DFT results

With PET-OMat-S (machine-learned potential), we obtain for rock-salt HgSe (Fm-3m) (at 4.5 GPa) a volume per atom of 22.9 Å^3/atom. In experiments on HgSe (F-43m) at ambient pressure, the volume is 28.07 Å³/atom (diffraction).
With HSE06, we obtain for β-Mn2V2O7 (C2/m) (-2.4% biaxial strain in the (001) plane) a volume per atom of 12.5 Å^3/atom. As measured, unstrained Mn2V2O7 (C2/m) has a volume of 12.85 Å³/atom (diffraction).
With r2SCAN, we obtain for rhombohedral Cd7S2Se2Te3 (R3m) a volume per atom of 30.5 Å^3/atom.
Calculations on hexagonal platinum silicide (Pt2Si3) (P63/mmc) (at a pressure of 8 GPa) with LDA yield a volume per atom of 15.0 Å^3/atom.
Calculations on orthorhombic zirconium sulfide (ZrS3) (Cmcm) (+1% uniaxial strain parallel to [001]) with rev-vdW-DF2 yield a volume per atom of 21.2 Å^3/atom.
Calculations on monoclinic AsAt3P2Sr6 (C2/m) (+2% uniaxial strain parallel to [100]) with r2SCAN yield a volume per atom of 36.9 Å^3/atom.
Calculations on rhombohedral intermetallic Ca3Cu7MgZn (R-3m) (R-3m ordering, 0% unlike pairs) with r2SCAN yield a volume per atom of 16.9 Å^3/atom.
Calculations on Pd10CdGaAs2 (Pmmm) (+0.5% biaxial strain in the (100) plane) with PET-OMAD-S (machine-learned potential) yield a volume per atom of 15.5 Å^3/atom.
Calculations on triclinic C14H12F12I2N2 (P-1) (at a pressure of 2 GPa) with HSE06+D3(BJ) yield a volume per atom of 10.5 Å^3/atom. As measured, C14H12F12I2N2 (P-1) at ambient pressure has a volume of 12.08 Å³/atom (90 K, diffraction).
Calculations on trigonal ordered Sc2Ni3Si0.5Ge0.5 (P-3m1) (+0.8% uniaxial strain parallel to [11-20]) with r2SCAN yield a volume per atom of 13.9 Å^3/atom.
Calculations on MgCd2HgTe4 (P3m1) with LDA yield a volume per atom of 32.6 Å^3/atom.
With rev-vdW-DF2, we obtain for monoclinic ordered CdSnTe0.5S0.5Se (Cm) a volume per atom of 27.0 Å^3/atom.